Benchmark for C3H5NS2 (P-1)

Volume
- calculated, r²SCAN+rVV10: 10.8 Å³/atom
- calculated, rVV10: 10.98 Å³/atom
- calculated, MACE-MPA-0+D3(BJ) (machine-learned potential): 11.45 Å³/atom
- calculated, r²SCAN+D3(BJ): 10.93 Å³/atom
- calculated, HSE06+D3: 11.46 Å³/atom
- lab: 11.34 Å³/atom (120 K, diffraction)